compound; symmetry; system; method; remark; result; experiment
SrPdO3; C2/m, no. 12; +2% biaxial strain in the (010) plane, other dimensions held; GGA-PBEsol; without LO-TO splitting; maximum zone-center phonon frequency (no LO-TO splitting) 597 cm⁻¹; -
VNb2C2; Immm, no. 71; -; MACE-MPA-0 (machine-learned potential); -; average volume per atom 12 A^3/atom; -
A15 Zr3Au; -; -; GGA-PBEsol; without LO-TO splitting; maximum zone-center phonon frequency (no LO-TO splitting) 240 cm⁻¹; -
ordered Ba0.5Sr0.25Ca0.25; F-43m, no. 216; -; r²SCAN; -; "density of electronic states g(E) within roughly 0.2 eV on either side of the Fermi level 1.369 states/eV per atom; orientationally averaged unscreened plasma frequency 1.601 eV; ρ × λ (directional average) 55.89 10⁻¹⁶ Ω m²"; -
Ti6PdPb; Pm-3; -; PET-OMAD-S (machine-learned potential); -; "longitudinal wave speed cL in a polycrystal 5.053 km s⁻¹; shear sound speed (polycrystalline) 2.634 km s⁻¹; Debye temperature ΘD from the average sound velocity 343.8 K"; -
clinoenstatite-type MgGeO3; -; -; GGA-PBEsol; -; "mean clamped-ion dielectric constant 3.450; isotropically averaged refractive index n(λ → ∞) 1.857"; MgGeO3 (phase not stated): refractive index 1.759 (at 589 nm, greatest principal value)
Ga4CO4; I-4, no. 82; -; HISS; -; average volume per atom 13 A^3/atom; -
MgGeF6; Fm-3m, no. 225; -; GGA-PBEsol; -; "lowest optical phonon frequency at Γ (imaginary shown as negative) -52.39 cm⁻¹; mean clamped-ion dielectric constant 1.959; isotropically averaged refractive index n(λ → ∞) 1.399; optical anisotropy Δn (ne − no) 0.000"; -
Sr2Ag2AsPO8; Amm2; +1% uniaxial strain along [010]; vdW-DF-C09; -; calculated electronic band gap 1.7 eV; -
Ge7C; Amm2, no. 38; -; HISS; -; calculated electronic band gap 0.0 eV; -
VSeCl; C2/m, no. 12; on the lattice of VSCl; r2SCAN+D3(BJ); -; net spin moment 0.7 μ_B/atom; -
ordered WS1.25Se0.75; Pm, no. 6; -; r2SCAN0; doubtful; calculated electronic band gap 0.6 eV; -
W3MoO8; Pmm2; -; r2SCAN+D3(BJ); -; "density 9.421 g cm⁻³; mean nearest-neighbor separation 2.025 Å; unit-cell parameter a 2.810 Å; lattice parameter b 9.994 Å; lattice constant c 4.867 Å; mean separation ⟨d⟩ between oxygen and its 3 closest neighbors 2.031 Å"; -
AuInSn; R-3m, no. 166; -; HSE; -; calculated electronic band gap 0.0 eV; -
PdCu2Sn2; P-6m2, no. 187; -; r²SCAN; -; lowest optical phonon frequency at Γ (imaginary shown as negative) 34.33 cm⁻¹; -
CuC2NH2Br; P-1, no. 2; +2.4% biaxial strain in the (010) plane; rVV10; -; average volume per atom 14 A^3/atom; unstrained CuC2NH2Br (P-1): volume 13.89 Å³/atom (120 K, diffraction)